First-principles data

* rock-salt InAs (space group Fm-3m), +2% biaxial strain in the (001) plane: r2SCAN density of states within about 0.2 eV of the Fermi level 0.571 states/eV per atom, mean Fermi velocity 7.661 10⁵ m/s, energy relative to the unstrained cell 9.443 meV/atom, mean in-plane stress, positive in tension 3.049 GPa
* tetragonal ZrV₂Ru₃ (space group #123): r²SCAN+SOC density of states within about 0.2 eV of the Fermi level 0.797 states/eV per atom
* cubic W₃Te (space group #223), constrained to the Nb₃Te lattice: r²SCAN+SOC density of states within about 0.2 eV of the Fermi level 0.647 states/eV per atom
* Ag4Pt2InAl (space group P-6m2): SG4 (remark: doubtful) density of states within about 0.2 eV of the Fermi level 0.447 states/eV per atom
* tetragonal Zr₄CdGa (space group #97), uniaxially strained by +2% along [110]: HSEsol+SOC density of states within about 0.2 eV of the Fermi level 0.540 states/eV per atom, energy relative to the unstrained cell 3.637 meV/atom, uniaxial stress, positive in tension 2.808 GPa
* rhombohedral WVC₂ (space group #166), constrained to the WTiC₂ lattice: PBEsol density of states within about 0.2 eV of the Fermi level 0.558 states/eV per atom, mean Fermi velocity 5.415 10⁵ m/s, Drude plasma energy (mean over directions) 7.021 eV, Drude plasma energy (in the basal plane) 7.085 eV, Drude plasma energy (along c) 6.891 eV, resistivity times mean free path, ρλ (mean over directions) 5.966 10⁻¹⁶ Ω m²
* Cu3SbS4 (space group P-43m): TM density of states within about 0.2 eV of the Fermi level 0.236 states/eV per atom
* orthorhombic RuPt₃ (space group #65): optB86b-vdW density of states within about 0.2 eV of the Fermi level 1.581 states/eV per atom, mean Fermi velocity 3.045 10⁵ m/s
* 2H-TaS₂, (0001) plane strained biaxially by +3%, remaining dimensions unchanged: HSEsol density of states within about 0.2 eV of the Fermi level 0.696 states/eV per atom
* trigonal In₂Te (space group #164): MS2 density of states within about 0.2 eV of the Fermi level 0.334 states/eV per atom, mean Fermi velocity 8.050 10⁵ m/s
* rhombohedral HfMo₂Si₂C₅ (space group #160): PBEsol (remark: doubtful: the average over energy may be far from the value at the Fermi level itself, and can even change the other way) density of states within about 0.2 eV of the Fermi level 0.386 states/eV per atom
* HfTaNbIr (space group F-43m): HSEsol+SOC density of states within about 0.2 eV of the Fermi level 0.604 states/eV per atom, mean Fermi velocity 4.275 10⁵ m/s
* cubic HfPdCuIn (space group #216), (110) biaxial strain, ε = +1.5%: HSE03 density of states within about 0.2 eV of the Fermi level 0.319 states/eV per atom, mean Fermi velocity 5.871 10⁵ m/s, energy relative to the unstrained cell 5.444 meV/atom, mean in-plane stress, positive in tension 3.335 GPa
* SnCSi (space group Imm2): AM05 density of states within about 0.2 eV of the Fermi level 0.208 states/eV per atom
* tetragonal CdAgPt₂In₂ (space group #115): LDA density of states within about 0.2 eV of the Fermi level 0.447 states/eV per atom
* tetragonal Co₂NiCdN (space group #123): PBEsol density of states within about 0.2 eV of the Fermi level 1.009 states/eV per atom, spin polarisation near the Fermi level -36.90 %, shear modulus (Hill average) 87.95 GPa, Young's modulus (Hill average) 231.0 GPa, elastic constant C11 336.6 GPa, elastic constant C12 118.1 GPa
* MgHfPd2 (space group Fm-3m): PBEsol density of states within about 0.2 eV of the Fermi level 0.580 states/eV per atom, mean Fermi velocity 5.961 10⁵ m/s, Drude plasma energy (mean over directions) 5.947 eV, resistivity times mean free path, ρλ (mean over directions) 8.904 10⁻¹⁶ Ω m²
* orthorhombic MoNb₂TaC₄ (space group #25): r2SCAN density of states within about 0.2 eV of the Fermi level 0.407 states/eV per atom
* WRh6Sn (space group P4/mmm): rMGGAC density of states within about 0.2 eV of the Fermi level 0.561 states/eV per atom
* hexagonal MnCoGe, uniaxially strained by +1.5% along [112̄0]: PBEsol density of states within about 0.2 eV of the Fermi level 0.757 states/eV per atom, spin polarisation near the Fermi level -6.73 %, largest spin moment on one atom 2.467 μB, energy relative to the unstrained cell 2.116 meV/atom, uniaxial stress, positive in tension 3.789 GPa [experimental value: MnCoGe (hexagonal Ni2In-type, P63/mmc): ordered moment = 2.4 μB (for Mn, NMR)]
* Ba2MgAu (space group P4/mmm): PBEsol density of states within about 0.2 eV of the Fermi level 0.962 states/eV per atom, mean Fermi velocity 4.175 10⁵ m/s, shear modulus (Hill average) 13.09 GPa, Young's modulus (Hill average) 33.48 GPa, elastic constant C11 44.04 GPa, elastic constant C12 17.71 GPa
* monoclinic MnCuP₄ (space group #10): r²SCAN+rVV10 density of states within about 0.2 eV of the Fermi level 0.339 states/eV per atom
* orthorhombic PtRh₂ (space group #63): LDA density of states within about 0.2 eV of the Fermi level 1.871 states/eV per atom
* tetragonal HfNi₆Sb (space group #123): r²SCAN+SOC density of states within about 0.2 eV of the Fermi level 0.467 states/eV per atom